At the MACE-MPA-0+D3(BJ) (machine-learned potential) level, ordered In0.5Al0.375Ga0.125S0.5Se0.5 (space group Pm, #6) shows a shear modulus (Hill average) of 18.22 GPa, a Young's modulus (Hill average) of 45.49 GPa, a highest zone-centre vibration of the computed cell of 406.3 cm⁻¹, an energy of mixing from InGaSSe and InAlSSe in the Pm structure of -3.517 meV/atom and a Poisson's ratio (Hill average) of 0.248.
According to PET-OMat-S (machine-learned potential), Fe (elemental iron) (space group Fm-3m, #225) has a shear modulus (Hill average) of 99.82 GPa, a Young's modulus (Hill average) of 229.0 GPa, an elastic constant C11 of 168.0 GPa, an elastic constant C12 of 78.18 GPa, an elastic constant C44 of 169.0 GPa and a Poisson's ratio (Hill average) of 0.147. In the lab, Fe (Im-3m) shows a Young's modulus of 207 GPa (annealed). In the lab, Fe (bcc, Im-3m) shows a shear modulus of 81.6 GPa. In the lab, Fe (α, Im-3m) shows a Poisson's ratio of 0.29 (298 K).
According to PET-OMat-S (machine-learned potential), ordered In0.8Ga0.2P (space group Imm2, #44) has a shear modulus (Hill average) of 33.66 GPa, a Young's modulus (Hill average) of 85.31 GPa, a Poisson's ratio (Hill average) of 0.267 and a Vickers hardness (empirical estimate) of 5.083 GPa.
According to PET-OMat-S (machine-learned potential), HfTaZr2Ti4Si8 (space group Cm, #8) has a shear modulus (Hill average) of 92.49 GPa, a Young's modulus (Hill average) of 229.7 GPa, a highest zone-centre vibration of the computed cell of 438.7 cm⁻¹ and an energy of mixing from HfZrTi2Si4 and TaZrTi2Si4 in the Pm structure of 1.585 meV/atom.
According to MACE-MPA-0 (machine-learned potential), LaNO4 (space group I41/amd, #141) has a shear modulus (Hill average) of 21.12 GPa, a Young's modulus (Hill average) of 58.74 GPa, an elastic constant C11 of 123.6 GPa, an elastic constant C12 of 28.80 GPa, an elastic constant C13 of 75.55 GPa and an elastic constant C33 of 318.1 GPa.
At the GFN1-xTB (tight binding) level, zinc-blende aluminum monophosphide shows a shear modulus (Hill average) of 36.62 GPa, a Young's modulus (Hill average) of 93.15 GPa, an elastic constant C11 of 101.4 GPa, an elastic constant C12 of 51.42 GPa, an elastic constant C44 of 47.29 GPa and a Poisson's ratio (Hill average) of 0.272.
According to PW91, indium gallium antimonide (In2GaSb3) (space group Imm2, #44) (remark: doubtful) has a shear modulus (Hill average) of 21.65 GPa, a Young's modulus (Hill average) of 55.04 GPa, a Poisson's ratio (Hill average) of 0.271, a Vickers hardness (empirical estimate) of 3.270 GPa, a longitudinal speed of sound in a polycrystal of 3.602 km/s and a transverse speed of sound in a polycrystal of 2.019 km/s.
According to GFN1-xTB (tight binding), Sn4Si3Ge5 (space group Cm, #8) has a shear modulus (Hill average) of 25.64 GPa, a Young's modulus (Hill average) of 68.31 GPa, a highest zone-centre vibration of the computed cell of 359.0 cm⁻¹, an energy of mixing from SnSi2 and SnGe2 in the Cm structure of -72.10 meV/atom, a Poisson's ratio (Hill average) of 0.332 and a Vickers hardness (empirical estimate) of 3.872 GPa.
According to SevenNet-l3i5 (machine-learned potential), Sn2Ge7Si3 (space group P3m1, #156) has a shear modulus (Hill average) of 26.18 GPa, a Young's modulus (Hill average) of 68.16 GPa, an elastic constant C11 of 92.49 GPa, an elastic constant C12 of 40.90 GPa, an elastic constant C13 of 36.37 GPa and an elastic constant C33 of 103.5 GPa.
At the SevenNet-0 (machine-learned potential) level, ordered Mg0.2Zn0.2Cd0.6O (space group Cm, #8) shows a shear modulus (Hill average) of 26.27 GPa, a Young's modulus (Hill average) of 72.57 GPa, a highest zone-centre vibration of the computed cell of 494.6 cm⁻¹, an energy of mixing from MgZn4O5 and MgCd4O5 in the Cm structure of 9.019 meV/atom, a Poisson's ratio (Hill average) of 0.381 and a longitudinal speed of sound in a polycrystal of 4.939 km/s.
At the PET-OMat-S (machine-learned potential) level, IrNiGeSi (space group Pmn21, #31) shows a shear modulus (Hill average) of 71.14 GPa, a Young's modulus (Hill average) of 186.6 GPa, a Poisson's ratio (Hill average) of 0.311, a longitudinal speed of sound in a polycrystal of 5.039 km/s, a transverse speed of sound in a polycrystal of 2.637 km/s and an elastic Debye temperature of 362.1 K.
At the PET-OMAD-S (machine-learned potential) level, Sc3Ta3AlGaN2 (space group Amm2) shows a shear modulus (Hill average) of 72.21 GPa, a Young's modulus (Hill average) of 184.7 GPa, a highest zone-centre vibration of the computed cell of 559.7 cm⁻¹, an energy of mixing from Sc3Ta3Al2N2 and Sc3Ta3Ga2N2 in the Amm2 structure of 15.51 meV/atom, a Poisson's ratio (Hill average) of 0.279 and a longitudinal speed of sound in a polycrystal of 5.190 km/s.
At the PET-MAD-S 1.6 (machine-learned potential) level, sodium scandium silver phosphide (NaScAg2P2) (space group P-62m, #189) shows a shear modulus (Hill average) of 36.16 GPa, a Young's modulus (Hill average) of 92.31 GPa, an elastic constant C11 of 133.0 GPa, an elastic constant C12 of 51.07 GPa, an elastic constant C13 of 43.28 GPa and an elastic constant C33 of 90.67 GPa.
According to PET-OMAD-S (machine-learned potential), Ru7Rh3 intermetallic (space group P-6m2, #187) has a shear modulus (Hill average) of 172.1 GPa, a Young's modulus (Hill average) of 437.2 GPa, an elastic constant C11 of 560.9 GPa, an elastic constant C12 of 175.6 GPa, an elastic constant C13 of 199.4 GPa and an elastic constant C33 of 581.5 GPa.
According to CHGNet 0.3.0 (machine-learned potential), ordered In0.5Al0.5N (space group Pmn21, #31) has a shear modulus (Hill average) of 51.95 GPa, a Young's modulus (Hill average) of 139.8 GPa, a Poisson's ratio (Hill average) of 0.346, a Vickers hardness (empirical estimate) of 7.845 GPa, a longitudinal speed of sound in a polycrystal of 6.389 km/s and a transverse speed of sound in a polycrystal of 3.103 km/s.
According to PET-MAD-S 1.6 (machine-learned potential), Bi2SeSI2 (space group Pmc21, #26) has a shear modulus (Hill average) of 6.28 GPa, a Young's modulus (Hill average) of 16.15 GPa, a highest zone-centre vibration of the computed cell of 283.5 cm⁻¹, a Poisson's ratio (Hill average) of 0.286, a longitudinal speed of sound in a polycrystal of 1.810 km/s and a transverse speed of sound in a polycrystal of 0.991 km/s.
At the SevenNet-l3i5 (machine-learned potential) level, LaYTa2O8 (space group P2) shows a shear modulus (Hill average) of 57.84 GPa, a Young's modulus (Hill average) of 150.0 GPa, a Poisson's ratio (Hill average) of 0.296, a longitudinal speed of sound in a polycrystal of 5.194 km/s, a transverse speed of sound in a polycrystal of 2.793 km/s and an elastic Debye temperature of 390.9 K.
At the PET-OMat-S (machine-learned potential) level, Ga4SbAs2P (space group P-42m) shows a shear modulus (Hill average) of 37.40 GPa, a Young's modulus (Hill average) of 92.20 GPa, a highest zone-centre vibration of the computed cell of 306.8 cm⁻¹ and an energy of mixing from Ga4As3P and Ga4Sb3P in the P-43m structure of 18.72 meV/atom.
According to SevenNet-0 (machine-learned potential), TiTaW2 (space group Cmm2) has a shear modulus (Hill average) of 29.86 GPa, a Young's modulus (Hill average) of 85.37 GPa, a Poisson's ratio (Hill average) of 0.430, a longitudinal speed of sound in a polycrystal of 4.040 km/s, a transverse speed of sound in a polycrystal of 1.419 km/s and an elastic Debye temperature of 187.9 K.
At the DFT-PBEsol level, tungsten molybdenum silicide (W2MoSi6) (space group C222, #21) (remark: doubtful) shows a shear modulus (Hill average) of 158.4 GPa, a Young's modulus (Hill average) of 386.5 GPa, a Poisson's ratio (Hill average) of 0.220, a longitudinal speed of sound in a polycrystal of 7.103 km/s, a transverse speed of sound in a polycrystal of 4.254 km/s and an elastic Debye temperature of 591.0 K.
At the PET-OMat-S (machine-learned potential) level, FeCoNi (space group I4mm) shows a shear modulus (Hill average) of 56.85 GPa, a Young's modulus (Hill average) of 153.6 GPa, an elastic constant C11 of 317.3 GPa, an elastic constant C12 of 66.27 GPa, an elastic constant C13 of 132.4 GPa and an elastic constant C33 of 244.6 GPa. Measurements on FeCoNi (alloy, Fm-3m) find a shear modulus of 65 GPa (isotropic average from single-crystal sound velocities). Measurements on FeCoNi (Fm-3m) find a Young's modulus of 162 GPa (polycrystal).
At the MACE-MPA-0 (machine-learned potential) level, indium gallium aluminum nitride (InGa3Al2N6) (space group P3m1, #156) shows a shear modulus (Hill average) of 91.06 GPa, a Young's modulus (Hill average) of 229.1 GPa, an elastic constant C11 of 297.5 GPa, an elastic constant C12 of 105.7 GPa, an elastic constant C13 of 70.68 GPa and an elastic constant C33 of 331.6 GPa.
According to SevenNet-l3i5 (machine-learned potential), Pd2Ni3 intermetallic (space group I4/mmm, #139) (remark: doubtful: it relaxed to a cell whose proportions differ from the given one's by over 8%) has a shear modulus (Hill average) of 55.65 GPa, a Young's modulus (Hill average) of 151.3 GPa, an elastic constant C11 of 308.8 GPa, an elastic constant C12 of 53.51 GPa, an elastic constant C13 of 162.3 GPa and an elastic constant C33 of 255.2 GPa.
At the PBE+D3(BJ) level, SnPbO2 (space group P4mm) shows a shear modulus (Hill average) of 20.57 GPa, a Young's modulus (Hill average) of 52.31 GPa and an energy of mixing from PbO and SnO in the P4/nmm structure of -14.88 meV/atom.